Simulation summary

| crystal | symmetry | case | measured | method | remark | result |
|---|---|---|---|---|---|---|
| Ni2SiO4 | Fd-3m | - | bulk modulus 214 GPa (spinel (γ), 298 K, isothermal, K0' set to 4.0, X-ray diffraction) | r²SCAN | - | bulk modulus 227 GPa |
| Na2WO4 | Fd-3m | on the r2SCAN+rVV10 structure | - | r²SCAN | - | electronic permittivity 2.76 |
| rock-salt CaS | #225 | - | highest zone-centre phonon 229 cm⁻¹ (single crystal, infrared reflection) | revPBE | without LO-TO splitting | top optical phonon 203 cm-1 |
| Ni3V2O8 | Cmce | - | - | revPBE+D3 | D3 may have made this false; in its own antiferromagnetic order | net moment 0.00 μB/atom |
| Fe2Mo3O8 | P63mc | - | volume 11.20 Å³/atom (diffraction) | r2SCANh | - | volume 11.1 Å³/atom |
| L12 Cu3Au | #221 | - | formation enthalpy -29 kJ/mol (320 K) | HSEsol | - | energy of formation -0.07 eV/atom |
| perovskite KCuF3 | I4/mcm | - | ordered moment 0.49 μB (for Cu) | r2SCAN+U | - | spin moment of Cu 0.79 μB |
| trigonal Li2ZrF6 | - | - | - | r²SCAN | - | highest phonon at Γ with LO-TO splitting 634 cm⁻¹ |
| tetragonal ThOS | #129 | - | - | LDA | - | energy of formation -3.30 eV/atom |
| rutile MgF2 | #136 | - | C33 201 GPa (single crystal), C44 56.5 GPa (single crystal), C66 95.7 GPa (sellaite, single crystal) | PBE | - | elastic constant C33 187 GPa; elastic constant C44 50.1 GPa; elastic constant C66 85.8 GPa |
| rutile FeF2 | - | - | ordered moment 3.93 μB (rutile, single crystal, for Fe, high-energy nonresonant magnetic x-ray diffraction) | RPBE | - | spin moment of Fe 3.35 μB |
| tetragonal MgTa2O6 | #136 | - | volume 11.38 Å³/atom (diffraction) | BLYP | - | volume 12.0 Å³/atom |
| CdGeP2 chalcopyrite | - | r²SCAN-relaxed geometry | band gap 1.8 eV (0 K) | HSE06 | - | theoretical band gap 1.67 eV |
| Pd2In3 | P-3m1 | - | - | HSE06+D3 | - | volume 19.0 Å³/atom |
| cubic GeTe | Fm-3m | - | a = 5.996 Å (rock salt) | B3LYP | - | lattice constant a 6.135 Å |
| AlB2-type LuB2 | - | - | a = 3.246, c = 3.704 Å (hexagonal) | revPBE+D3 | - | lattice constant a 3.196 Å; lattice constant c 3.655 Å |
| NdGaO3 | Pnma | - | a = 5.498 Å (295 K, X-ray Bond method, on the paper's own axes) | revTPSS | - | lattice constant a 5.540 Å; lattice constant b 7.747 Å; lattice constant c 5.442 Å |
| Co3Al2Si3O12 | Ia-3d | - | volume 9.41 Å³/atom (diffraction) | HSEsol | - | volume 9.2 Å³/atom |
| tetragonal HfAu2 | #139 | - | - | BLYP | - | volume 19.8 Å³/atom |
| B1 CeS | - | - | bulk modulus 82 GPa | r2SCAN+rVV10 | - | bulk modulus 78 GPa |
| delta-MoN | #186 | - | - | optB86b-vdW | - | spin moment of Mo 0.00 μB |
| rock-salt CaTe | Fm-3m | - | bulk modulus 42 GPa (NaCl type, mean cation polyhedral modulus, equals crystal's by symmetry) | AM05 | - | bulk modulus 38 GPa |
| huntite-type YAl3(BO3)4 | - | - | - | PBE | - | bulk modulus 185 GPa |
| tetragonal Cd12Ge17B8O58 | #81 | - | Cd12Ge17B8O58 (phase not stated): band gap 4.27 eV (powder) | B3LYP | - | theoretical band gap 3.96 eV |
| cubic Li2ZnGe | #216 | - | volume 14.28 Å³/atom (diffraction) | AM05 | - | volume 14.0 Å³/atom |
| scheelite-type ZrGeO4 | - | - | a = 4.87, c = 10.57 Å (scheelite type) | HSE06 | - | lattice constant a 4.862 Å; lattice constant c 10.555 Å |
| rhombohedral B4C | - | - | Debye temperature 1300 K (rhombohedral) | HSE06+D3 | - | Debye temperature 1473 K |
| Th3P4-type La3Te4 | - | - | a = 9.621 Å (Th3P4 type) | vdW-DF-cx | - | lattice constant a 9.558 Å |
| rock-salt BaO | #225 | - | electronic permittivity 3.83 (rocksalt) | PBE0 | - | electronic permittivity 3.65 |
| orthorhombic CsBi3Se5 | #62 | - | - | r2SCAN0 | - | theoretical least direct gap 2.39 eV |
| wurtzite GaN | #186 | - | bulk modulus 210 GPa (isotropic average of measured elastic constants) | LAK | - | bulk modulus 182 GPa |
| Sm2O3 | C2/m | on the r2SCAN structure | Sm2O3 (B-form, C2/m): optical gap 5.04 eV (film, 298 K, UV absorption edge) | DD-r2SCANH | 4f levels left out | theoretical least direct gap 6.36 eV |